Computed values

## β-Co
DFT (LDA) results
density of states within about 0.2 eV of the Fermi level: 1.257 states/eV per atom
mean Fermi velocity: 3.454 10⁵ m/s
spin polarisation near the Fermi level: -55.10 %
shear modulus (Hill average): 124.4 GPa
Young's modulus (Hill average): 322.6 GPa
elastic constant C11: 360.6 GPa
lab value: Young's modulus 199.7 GPa (β (fcc), 298 K), C11 225 GPa (298 K); Co (hcp, P63/mmc): shear modulus 75.8 GPa

## Co2Ag2AlAs (P3m1), +3% uniaxial strain along [0001]
optB86b-vdW results
density of states within about 0.2 eV of the Fermi level: 0.691 states/eV per atom
energy relative to the unstrained cell: 2.394 meV/atom
uniaxial stress, positive in tension: 1.716 GPa

## InZnAs (#216)
PBE+D3(BJ) results
density of states within about 0.2 eV of the Fermi level: 0.324 states/eV per atom
mean Fermi velocity: 8.246 10⁵ m/s

## HfTi2NiSi4 (#6), -3% biaxial strain in the (010) plane, other dimensions held
DFT-PBEsol results
density of states within about 0.2 eV of the Fermi level: 0.482 states/eV per atom
energy relative to the unstrained cell: 30.96 meV/atom
mean in-plane stress, positive in tension: -12.17 GPa